DFT results

formula, space group, system, functional, remark, result, experimental value
Ni₈In₂Bi, #123, "neutral Ni_{In} center, 44-site supercell, all Δμ = 0 relative to the elemental phases", MACE-MPA-0 (machine-learned potential), -, formation energy E_f 0.60 eV, -
β-magnesium molybdate, -, "Ta_{Mg} center (site 2 of 2), 1 in every 4 substituted", HSE06, -, theoretical largest spacing between adjacent energy levels near the Fermi level 2.641 eV; theoretical HOMO-LUMO energy gap ΔE_HL 1.547 eV; total magnetic moment per cell 3 Bohr magnetons; maximum atom-resolved spin moment 0.471 Bohr magnetons, "undoped MgMoO4 (C2/m): band gap = 4.97 eV (single crystal, optical absorption edge)"
HfTa₃V₄C₈, #6, "W_{V} center (site 2 of 4), 1 in every 8 substituted", OFR2, -, electronic density of states near the Fermi level (within about 0.4 eV) 0.420 states/eV per atom, -
AlB₃As₄(112̄0) surface, #160, d_slab = 3.5 Å, HSE06, -, theoretical lowest direct bandgap 2.336 eV, -
Cu₂GeSSe₂(100) surface, #36, d_slab = 11.5 Å, r²SCAN, -, theoretical lowest direct bandgap 0.681 eV, -
Al₅GaN₂P₃As, #8, -, HSE06, -, theoretical bandgap energy 0.98 eV, -
β-zirconium monosilicide, -, "Ge_{Si} center, 1 in every 12 substituted", r²SCAN, -, electronic density of states near the Fermi level (within about 0.4 eV) 0.321 states/eV per atom, -
RbCaCl₃ (rubidium calcium chloride), #161, "(112̄0) face, d_slab = 7.5 Å", r²SCAN, -, surface formation energy 0.28 J/m2, -
VRh₂Pt, #40, -, PET-OMat-S (machine-learned potential), without LO-TO splitting, highest optical phonon frequency at Γ 241 1/cm, -
Cd₅Zn₃Se₈, #156, "neutral Cd_{Zn} center (site 3 of 3), 48-site supercell, all Δμ = 0 relative to the elemental phases", MACE-MPA-0 (machine-learned potential), -, formation energy E_f 0.03 eV, -
V₃Mo₂Rh(110) surface, #123, d_slab = 6.4 Å, WC, -, electronic density of states near the Fermi level (within about 0.2 eV) 1.141 states/eV per atom, -
Sr₂Ni₄Ga₃Sn, #21, "Hg_{Ga} center (4-fold site), 1 in every 9 substituted", PBEsol, -, electronic density of states near the Fermi level (within about 0.4 eV) 0.590 states/eV per atom, -
Li₅Y₃, #38, -, PET-OMat-S (machine-learned potential), -, shear modulus (VRH average) 11.32 GPa; modulus of elasticity (Hill average) 29.43 GPa; maximum zone-centre phonon frequency ω_max of the modelled cell 333.1 1/cm; ν_VRH 0.300; isotropic aggregate V_P 3.968 km s⁻¹; polycrystalline transverse sound velocity 2.122 km s⁻¹, -
Sr₃PbTe₄(110) surface, #123, d_slab = 6.6 Å, PBEsol, -, E_vac − E_CBM 2.85 eV, -
ZrFeSb, P63mc, "(11-20) surface, 10.8 Å film", r2SCAN+rVV10, -, electronic density of states near the Fermi level (within about 0.2 eV) 0.522 states/eV per atom; degree of spin polarisation around E_F -2.08 %; maximum atom-resolved spin moment 2.821 Bohr magnetons, -
Sn₂ZnO₃, #31, -, MACE-MPA-0+D3(BJ) (machine-learned potential), -, lowest zone-center optical phonon frequency (negative if imaginary) 21.91 1/cm, -
In₅Al₂As₇, #119, "Cd_{In} center (site 3 of 3), 1 in every 10 substituted", LDA, "doubtful: the moment doesn't fit the electron count, so bands are partly filled on this k-mesh", theoretical HOMO-LUMO energy gap ΔE_HL 0.000 eV, -
V5S8, C2/m, "Ga substituting for S (site 2 of 3), 12.5% Ga", optB86b-vdW, -, electronic density of states near the Fermi level (within about 0.4 eV) 0.632 states/eV per atom; degree of spin polarisation around E_F 12.43 %; total magnetic moment per cell 1.586 Bohr magnetons; maximum atom-resolved spin moment 1.474 Bohr magnetons, -
In₃NPSb, #8, -, LDA, -, electronic density of states near the Fermi level (within about 0.4 eV) 0.149 states/eV per atom, -
LiZnCl₃, -, "neutral V_{Cl} center (4-fold site) in a sheet, supercell of 40 atoms", HSE06, doubtful, ionization potential 5.36 eV, -
perovskite YbVO₃, -, -, PET-OMat-S (machine-learned potential), -, volume per atom 11.3 Å3/atom, volume = 10.99 Å³/atom (diffraction)
Y₆GaSb₂(101̄0) surface, #189, d_slab = 7.1 Å, r²SCAN, -, theoretical bandgap energy 0.00 eV, -
TaCo₃(100) surface, #139, d_slab = 5.4 Å, r²SCAN, -, total magnetic moment per atom 0.90 Bohr magnetons per atom, -
CsCl-type ruthenium monosilicide, -, "Sb_{Ru} center, 1 in every 16 substituted", WC, doubtful: it includes the strain energy of another functional's geometry, substitutional energy 6.11 eV, -
Ru₅Rh(010) surface, #8, d_slab = 6.7 Å, PBEsol, -, E_vac − E_F 4.57 eV, -
Ba₂AgAuAs₂, #187, "neutral V_{Ba} center, supercell of 24 atoms", optB88-vdW, -, electronic density of states near the Fermi level (within about 0.4 eV) 0.380 states/eV per atom, -
MnPbTeO₆, #149, -, r²SCAN, not the ground state, maximum atom-resolved spin moment 2.629 Bohr magnetons, -
In3Ga3P2Sb3As, P1, -, PBEsol, -, ΔE_f -0.13 eV atom⁻¹, -
Rb₃TaSe₂Po₂(110) surface, #42, d_slab = 17.0 Å, HSE06, -, ionization potential 5.15 eV, -
RhPtSi, #216, -, LDA, -, electronic density of states near the Fermi level (within about 0.4 eV) 0.316 states/eV per atom, -
Ti₂Cu₃Ga, #10, -, v2-sregTM, -, theoretical bandgap energy 0.00 eV, -
Pt₉ZnIn₂, #123, "Au_{Pt} center (site 1 of 4), 1 in every 18 substituted", PBEsol, -, a-axis length 3.976 Å; c-axis lattice parameter 11.80 Å; average distance from the dopant site to its 12 nearest neighbors 2.770 Å; relative change in volume per atom 0.539 %, -